Calculations on hexagonal ZnSe (zinc(II) selenide) (space group P6_3mc) with DFT-HSE06 yield a volume of 23.2 Å³ per atom. Experimentally, ZnSe (F-43m) has a volume of 22.55 Å³/atom (diffraction). With SevenNet-l3i5 (machine-learned potential), we obtain for monoclinic ordered Ta0.25Nb0.75N (space group P2_1/m) (pressurized to 12 GPa) a volume of 10.7 Å³ per atom.